With LAK, we obtain for tetragonal HfZrN$_{2}$ (hafnium zirconium nitride) [P4/mmm] a formation energy of -1.81 eV/atom.

In the lab, unstrained CrN (phase not stated) shows an ordered moment of 2.4 μB (for Cr, 77 K). Calculations on tetragonal CrN (chromium nitride) [I4/mmm] (+2% [001] uniaxial strain, lateral dimensions fixed) with revPBE yield a largest spin moment on one atom of 2.182 μB.

Calculations on trigonal MgCd$_{2}$Zn$_{5}$O$_{8}$ (magnesium cadmium zinc oxide) [P3m1] with DFT-PBEsol yield a formation energy of -1.47 eV/atom.

Calculations on CuPt-ordered InGaAs$_{2}$ (biaxial ε$_{∥}$ = +2%, (0001) plane) with DFT-PBE yield a volume of 27.6 Å³/atom.

With DFT (LDA), we obtain for trigonal Co-Pd compound Co$_{2}$Pd [P$\bar{3}$m1] (+1.5% uniaxial strain parallel to [0001]) a density of states within about 0.2 eV of the Fermi level of 0.918 states/eV per atom, a mean Fermi velocity of 3.610 10⁵ m/s, a spin polarisation near the Fermi level of -59.53 % and a largest spin moment on one atom of 1.782 μB.

Calculations on cubic Li$_{3}$SbTe$_{4}$ [Pm$\bar{3}$m] with DFT-PBEsol yield a lowest optical phonon at the zone centre (negative if imaginary) of -28.67 cm⁻¹.

With DFT-r2SCAN, we obtain for tetragonal IrO$_{2}$ (iridium oxide) [P4$_{2}$/mnm] (-3% uniaxial strain parallel to [110]) a mean transverse strain of 0.520 %.

Experiment gives unstrained GaAs (F-43m) a highest zone-centre phonon of 269 cm⁻¹ (far-infrared ellipsometry). With bond-order (force field), we obtain for zinc-blende GaAs [F-43m] (+3% uniaxial strain along [110]) (remark: without LO-TO splitting) a highest zone-center phonon of 301 cm-1.

Calculations on monoclinic Ru-Rh compound Ru$_{2}$Rh [C2/c] (+2.4% [001] uniaxial strain, lateral dimensions fixed) with DFT (LDA) yield a density of states within about 0.2 eV of the Fermi level of 0.868 states/eV per atom, an energy relative to the unstrained cell of 12.26 meV/atom and a uniaxial stress, positive in tension of 12.96 GPa.

With DFT-PBEsol, we obtain for cubic KGeI$_{3}$ [Pm$\bar{3}$m] (remark: doubtful: the gap is so narrow that the bands may be inverted) an electron effective mass of 0.05 m_e.

Calculations on orthorhombic W$_{3}$Ge$_{2}$Si$_{4}$ [Fmm2] with DFT-PBE (remark: doubtful) yield a density of states within about 0.2 eV of the Fermi level of 0.121 states/eV per atom.

Calculations on a two-dimensional structure of Hf$_{2}$Ti$_{2}$S$_{4}$TeSe$_{3}$ (uniaxial strain ε$_{xx}$ = +0.75%, x ∥ shortest lattice vector) with DFT-r2SCAN yield a transverse strain in the plane of -0.167 %.

Calculations on cubic Fe-Zn compound FeZn [Pm$\bar{3}$m] with DFT-r2SCAN yield a magnetic moment of 1.35 μB/atom.

Calculations on a sheet of W2SSe3 (-0.5% biaxial strain in its plane) with SCAN yield an energy relative to the unstrained cell of 0.892 meV/atom and a mean in-plane stress, positive in tension of -0.854 N/m.

With DFT (LDA), we obtain for orthorhombic KLiTa$_{2}$O$_{6}$ (potassium lithium tantalum oxide) [Pmm2] an electron effective mass of 0.47 m_e.

With DFT-PBEsol, we obtain for InGa2AlO6 [Cm] (+0.75% biaxial strain in the (010) plane) a longest distance from O to its first shell of neighbours of 2.154 Å and a strain normal to the (010) plane of -0.455 %.

Calculations on orthorhombic BaAg$_{2}$ZrTe$_{4}$ (barium silver zirconium telluride) [Cmm2] (at 4 gigapascals) with MACE-MPA-0 (machine-learned potential) (remark: doubtful: it relaxed to a cell whose proportions differ from the given one's by over 8%) yield a volume of 30.8 Å³/atom.

With PBE+D3(BJ), we obtain for AlB3N4 [Imm2] (at 4 GPa) (remark: doubtful) a hole mass (harmonic mean over directions) of 1.113 m_e.

Calculations on Ge8S3Se4Te [Pm] (+4.5% shear strain between [001] and [010]) with GLLB-SC yield a calculated smallest direct gap of 1.291 eV.

Calculations on rhombohedral KBiTe$_{2}$ (potassium bismuth telluride) [R$\bar{3}$m] (+1.6% biaxial (0001) strain at constant perpendicular cell length) with DFT-PBE yield a mean distance to the nearest neighbour of 3.312 Å, a shortest distance from Bi to its first shell of neighbours of 3.208 Å and a longest distance from Bi to its first shell of neighbours of 3.208 Å.

When MgO (Fm-3m) is measured, the static permittivity is 9.65 (periclase, at 1 MHz). With DFT-PBE, we obtain for cubic MgO (magnesium oxide) [Fm$\bar{3}$m] a static dielectric constant of 10.9.

With DFT-r2SCAN, we obtain for tetragonal Ag-Al compound AgAl$_{3}$ [P4/mmm] (biaxial ε$_{∥}$ = -3%, (001) plane) an energy relative to the unstrained cell of 21.63 meV/atom and a mean in-plane stress, positive in tension of -7.659 GPa.

Calculations on MgPdZn [Imma] with SevenNet-l3i5 (machine-learned potential) yield a formation energy of -0.55 eV/atom.

With MACE-MPA-0 (machine-learned potential), we obtain for orthorhombic Si$_{7}$C$_{4}$Ge$_{3}$ [Imm2] (biaxial ε$_{∥}$ = +1.5%, (001) plane) a volume of 14.5 Å³/atom.

Calculations on monoclinic NaLiAl$_{2}$O$_{4}$ (sodium lithium aluminum oxide) [C2/m] (applied [001]–[010] shear of +2.4%) with DFT-PBEsol (remark: without LO-TO splitting) yield a highest zone-center phonon of 689 cm-1.

Calculations on trigonal Ga$_{5}$AlN$_{6}$ (gallium aluminum nitride) [P3m1] with DFT-PBEsol yield a lattice constant a of 3.171 Å, a lattice constant c of 15.47 Å, a density of 5.667 g/cm³, a mean distance to the nearest neighbour of 1.931 Å, a shortest distance from Al to its first shell of neighbours of 1.895 Å and a longest distance from Al to its first shell of neighbours of 1.918 Å.

Calculations on tetragonal Pb$_{2}$ZrSnO$_{6}$ (lead zirconium tin oxide) [P4mm] with DFT-PBEsol yield an electron effective mass of 0.34 m_e.

Calculations on trigonal Mg$_{3}$Cd$_{3}$SeTe$_{5}$ [P3m1] (applied [11$\bar{2}$0]–[1$\bar{1}$00] shear of +4.5%) with WC yield a calculated smallest direct gap of 0.948 eV.

With DFT (LDA), we obtain for hexagonal WSeO$_{6}$ [P6/mmm] a volume of 13.6 Å³/atom.

When unstrained LaScO3 (Pnma) is measured, the band gap is 6.0 eV (onset of optical conductivity). Calculations on orthorhombic LaScO$_{3}$ [Pnma] (biaxial ε$_{∥}$ = -1%, (001) plane) with HSEsol yield a calculated band gap of 5.80 eV.

Calculations on orthorhombic TiSi (titanium silicide) [Cmmm] with DFT-r2SCAN yield a volume of 14.4 Å³/atom.

Calculations on monoclinic Nb-Mo-Pt compound NbMoPt$_{2}$ [Pm] (biaxial ε$_{∥}$ = -1%, (001) plane) with DFT-r2SCAN yield a lattice constant a of 5.583 Å, a lattice constant b of 4.509 Å, a lattice constant c of 5.705 Å, a density of 15.36 g/cm³, a mean distance to the nearest neighbour of 2.751 Å and a shortest distance from Nb to its first shell of neighbours of 2.735 Å.